First-principles data

Formula; Symmetry; System; Method; Remark; Result; measured
NaDySe2; R-3m; (10-11) surface, ending in half a plane of Na over Se; r2SCAN+rVV10; -; outer atoms move out from slab middle (Na) -0.24 Å; -
Fe₈Al(110) surface; I4/mmm; 3 Fe termination above 3 Fe; r2SCAN; -; work function 4.83 eV; -
Li₂SrGeS₄; I4̄2m; Ge_Li center; r2SCAN with HSE06 band edges; further charges may be stable; emission width at 300 K (hole capture at charge 0) 0.53 eV; -
γ-GaSe; R3m; Br on Se's site, site 3a at 0 0 0.29, in the growth that favours it most; r2SCAN+rVV10 with HSE06 band edges; -; "formation energy with Fermi level at valence band top (charge +1) 0.14 eV; formation energy with Fermi level at valence band top (charge 0) 1.35 eV; formation energy with Fermi level at valence band top (charge -1) 2.63 eV"; -
galena (PbS); -; Crᵢ center; r2SCAN+rVV10 with HSE06 band edges; further charges may be stable; "zero phonon line (electron capture at charge +2) 0.48 eV; relaxation energy (electron capture at charge +2) 0.34 eV; mean phonon energy (electron capture at charge +2) 22 meV; lower bound on the Huang Rhys factor (electron capture at charge +2) 15.6; classical barrier to nonradiative capture (electron capture at charge +2) 0.02 eV"; -
Y2O3; Ia-3; V migration by the interstitial mechanism, bixbyite, charge +2, unpaired electrons: 3; HSE06; -; migration barrier (in all three dimensions) 2.33 eV; -
WS₂(0001) surface; P6̄m2; S termination above W, from the bulk band edges; HSE06; -; ionization energy 5.73 eV; WS2 (R3m): ionisation energy 5.74 eV (film, 1 layer)
half-Heusler HfPdSn(100) surface; -; Pd termination above HfSn, from the bulk band edges; r2SCAN; -; electron affinity 3.77 eV; -